With PBEsol, we obtain for the (100) surface of BiMnO3 in Pnma (8.4 Å film) a maximum site-projected spin moment of 3.343 Bohr magnetons.
Calculations on the (110) facet of Cs2MnBr6 in Fm-3m (11.2 Å film) with PBEsol yield a maximum site-projected spin moment of 2.963 Bohr magnetons.
Calculations on Mn2TiSe4 in Cm with HISS yield a maximum site-projected spin moment of 4.603 Bohr magnetons.
With PBEsol+SOC, we obtain for Ag2MnCr2S6 in C2/m a maximum site-projected spin moment of 3.061 Bohr magnetons and a largest absolute orbital contribution to an atom's magnetic moment of 0.026 Bohr magnetons.
Calculations on a neutral Hf vacancy (site 4 of 5) in Hf5ZrN4O6 in Cm (32-atom cell) with optB86b-vdW (remark: doubtful: differences from other cells or methods may come from unequal k-meshes, smearings or other settings) yield a maximum site-projected spin moment of 0.779 Bohr magnetons.
Calculations on ZrVO4 in C2/m with r2SCAN+D3(BJ) yield a maximum site-projected spin moment of 0.792 Bohr magnetons.
Calculations on BaCaRu2O8 in R-3 with PBEsol yield a maximum site-projected spin moment of 0.858 Bohr magnetons.
With Hartree-Fock, we obtain for the point defect Ga_Hg (site 1 of 2) in Cd5Hg3Te8 in Fmm2 (1 in 6) a maximum site-projected spin moment of 0.280 Bohr magnetons.
Calculations on CaCrF5 in C2/m with PBEsol yield a maximum site-projected spin moment of 2.673 Bohr magnetons.
With r²SCAN, we obtain for the point defect Re_Zr (4-fold site) in Zr3GeO8 in I-42m (8.33% Re) (remark: doubtful: two programs disagree under PBEsol) a maximum site-projected spin moment of 0.543 Bohr magnetons.
Calculations on RbRuCl6 in R-3m with AM05 yield a maximum site-projected spin moment of 1.795 Bohr magnetons.
With WC, we obtain for H4Pb2CuO4Cl2 in P4mm a maximum site-projected spin moment of 0.581 Bohr magnetons.
With r²SCAN, we obtain for the (100) facet of USbSe in P4/nmm (8.2 Å film) (remark: doubtful: differences from other cells or methods may come from unequal k-meshes, smearings or other settings) a maximum site-projected spin moment of 2.535 Bohr magnetons.
Calculations on the (11-20) facet of BaScIrO6 in P312 (10.6 Å film) with r2SCAN+rVV10 yield a maximum site-projected spin moment of 1.248 Bohr magnetons.
With HSE06, we obtain for the (001) facet of GdLuO3 in Pnma (11.2 Å film) a maximum site-projected spin moment of 6.936 Bohr magnetons.
Calculations on Li2MgRuO4 in P2/m with r²SCAN yield a maximum site-projected spin moment of 1.262 Bohr magnetons.
Calculations on the (11-20) facet of HCoOCl in P63mc (8.2 Å film) with r²SCAN yield a maximum site-projected spin moment of 2.624 Bohr magnetons.
Calculations on the (100) facet of Co2AgCu in I4/mmm (8.9 Å film) with HSE06 (remark: doubtful: the cells may be in different spin or electronic states, so their differences needn't come from the stated change) yield a maximum site-projected spin moment of 2.257 Bohr magnetons.
With HSE06, we obtain for the (110) surface of Co2ZnAl3 in P4/mmm (4.0 Å film) a maximum site-projected spin moment of 1.616 Bohr magnetons.
Calculations on the (10-10) facet of BaCoO2 in P3121 (11.5 Å film) with r²SCAN (remark: doubtful: the cell isn't fully relaxed) yield a maximum site-projected spin moment of 2.455 Bohr magnetons.
With r²SCAN, we obtain for the neutral point defect V_Sc (11-fold site) in Sc4N2Se3 in C2/m (27-atom cell) a maximum site-projected spin moment of 0.653 Bohr magnetons.
Calculations on the (10-10) facet of Rb2LiTiCl6 in P-3m1 (18.1 Å film) with r²SCAN yield a maximum site-projected spin moment of 0.857 Bohr magnetons.
Calculations on CuZrF6 in C2/m with mBEEF yield a maximum site-projected spin moment of 0.830 Bohr magnetons.
Calculations on clinopyroxene CaFeGe2O6 with HSE06 yield a maximum site-projected spin moment of 3.597 Bohr magnetons. Experimentally, it has an ordered moment of 4.4 μB (for Fe, 4 K, neutron powder diffraction).
With PBEsol+D3(BJ), we obtain for Mg6Cd9BiSe14 in Cm a maximum site-projected spin moment of 0.186 Bohr magnetons.
Calculations on a (001) film of MnBiSe2Br (about 13 Å thick, with Sb for the outermost Bi) with LDA yield a maximum site-projected spin moment of 4.152 Bohr magnetons.
Calculations on the (110) facet of Ba2PoMnO6 in Fm-3m (11.6 Å film) with HSE06 (remark: not the ground state) yield a maximum site-projected spin moment of 2.808 Bohr magnetons.
With PBEsol, we obtain for Sc2MnS4 in C2/m a maximum site-projected spin moment of 4.045 Bohr magnetons. Measurements on Sc2MnS4 (cubic spinel, Fd-3m) find an ordered moment of 5.27 μB (single crystal, for Mn, 1.38 K, single-crystal neutron diffraction refinement).
Calculations on MgNi4O8 in R-3m with optPBE-vdW (remark: not the ground state) yield a maximum site-projected spin moment of 1.542 Bohr magnetons.
Calculations on BiInMn2O6 in R3 with r²SCAN yield a maximum site-projected spin moment of 3.994 Bohr magnetons.
With HSE06, we obtain for CuCoGaO4 in Imma (remark: not the ground state; doubtful) a maximum site-projected spin moment of 2.585 Bohr magnetons.
With HSE06, we obtain for CeBr3 in P63/m a maximum site-projected spin moment of 0.982 Bohr magnetons.